Calculated properties

We ran r²SCAN+rVV10 on Sb substituting for Se in MoSSe (space group P-6m2) (under +2% of biaxial strain in the (0001) plane, 1 in 8) and found that its computed widest DOS gap near the Fermi level EF is 0.318 eV and its computed ε(lowest unoccupied) − ε(highest occupied) is 0.000 eV. Measurements on MoSSe (P3m1) find an optical gap of 1.78 eV (film, 1 layer, 0 K, photoluminescence of the neutral exciton).
We ran r²SCAN on a (10-10)-oriented CrMoC2 surface (space group P-3m1) (7.3 Å film) (remark: doubtful) and found that its N(E) within ~0.2 eV of EF is 0.506 states/eV per atom.
When a (001) thin film of CuNi (about 8 Å thick ({311} on the underlying cubic axes), with Mn for the outermost Cu) is calculated with LDA, the average distance from each atom to its closest neighbor is 2.378 Å, the distance between the outermost atomic planes is 7.114 Å and the dNN between a substituted site and the rest of the film is 2.358 Å.
When PX-phase TiPbO3 is calculated with PBE0, the computed widest DOS gap near the Fermi level EF is 4.389 eV and the computed ε(lowest unoccupied) − ε(highest occupied) is 4.389 eV.